Computed values

Q: What does PET-MAD-S 1.6 (machine-learned potential) give for orthorhombic Ga₂BaSeSTe₂ (#40)?
A: The K0 is 27 GPa.

Task: estimate the HSE result for tetragonal WTa₂Ti (#123).
Answer: K0 192 GPa

Q: What does GGA-PBEsol give for orthorhombic SnSi₅ (#44)?
A: The K0 is 82 GPa.

Q: What does PET-OMat-S (machine-learned potential) give for monoclinic Ga₄TeS₃Se₂ (#8)?
A: The K0 is 24 GPa.

Q: What does GGA-PBEsol give for Mo2Mn3Si (R-3m)?
A: The K0 is 263 GPa.

Q: What does MACE-MPA-0 (machine-learned potential) give for tetragonal Ir₂LiGe₂ (#139)?
A: The K0 is 105 GPa.

Q: What does PET-OMat-S (machine-learned potential) give for monoclinic Ti₆Hf₃CN₂ (#12)?
A: The K0 is 134 GPa.

Task: estimate the GGA-PBEsol result for rhombohedral MnTi₃Nb₂ (#166).
Answer: K0 162 GPa

Q: What does GGA-PBEsol give for rhombohedral AlGa₂In₂Sb₅ (#160)?
A: The K0 is 47 GPa.

Task: estimate the GGA-PBEsol result for rhombohedral BiAl₂Se (#166).
Answer: K0 63 GPa

Q: What does GGA-PBEsol give for Zr3W3Ge2Si (P-62m)?
A: The K0 is 194 GPa.

Task: estimate the GGA-PBEsol result for tetragonal K₂TeCl₄I₂ (#87).
Answer: K0 9 GPa

Q: What does GGA-PBEsol give for trigonal Au₃RbS₂ (#164)?
A: The K0 is 14 GPa.

Task: estimate the GGA-PBEsol result for rhombohedral CaSrNCl (#166).
Answer: K0 58 GPa

Task: estimate the GGA-PBEsol result for orthorhombic InCsBr₃ (#44).
Answer: K0 6 GPa

Q: What does MACE-MPA-0 (machine-learned potential) give for rhombohedral Al₃IrHf₂ (#166)?
A: The K0 is 149 GPa.

Q: What does PET-OMat-S (machine-learned potential) give for tetragonal Ni₂CuMgC (#123)?
A: The K0 is 161 GPa.

Task: estimate the GGA-PBEsol result for monoclinic AuNb₄ (#12).
Answer: K0 187 GPa

Q: What does GGA-PBEsol give for monoclinic Ac₄N₂Se₃ (#12)?
A: The K0 is 45 GPa.

Q: What does SevenNet-0 (machine-learned potential) give for trigonal MgCa₂O₃ (#164)?
A: The K0 is 118 GPa.

Task: estimate the MACE-MPA-0 (machine-learned potential) result for orthorhombic NiSc₂InMg (#63).
Answer: K0 61 GPa

Q: What does SevenNet-l3i5 (machine-learned potential) give for orthorhombic V₂TaC₂ (#71)?
A: The K0 is 254 GPa.

Q: What does GGA-PBEsol give for tetragonal Al₆TaCu (#123)?
A: The K0 is 113 GPa.

Q: What does PET-OMAD-S (machine-learned potential) give for Mg3Zn3S5Se (P3m1)?
A: The K0 is 62 GPa.

Q: What does HSE give for CsRbIn2O2 (Cm)?
A: The K0 is 21 GPa.

Task: estimate the GGA-PBEsol result for trigonal In₃Ba₃Ge₂SbO₁₄ (#150).
Answer: K0 87 GPa

Q: What does HSE give for FeCuP (P4/nmm)?
A: The K0 is 173 GPa.

Task: estimate the MACE-MPA-0 (machine-learned potential) result for rhombohedral ZrBi₂CaO₆ (#146).
Answer: K0 73 GPa

Task: estimate the SevenNet-0+D3(BJ) (machine-learned potential) result for monoclinic GaCuBeTe₃ (#8).
Answer: K0 56 GPa

Task: estimate the GGA-PBEsol result for ZrPtGa2 (Cmcm).
Answer: K0 158 GPa

Q: What does GGA-PBEsol give for cubic Pd₃CoSi₈ (#221)?
A: The K0 is 153 GPa.

Experiment gives AgBr (Fm-3m) a bulk modulus of 40.5 GPa (300 K).
Task: estimate the GGA-PBEsol result for rock salt AgBr.
Answer: K0 52 GPa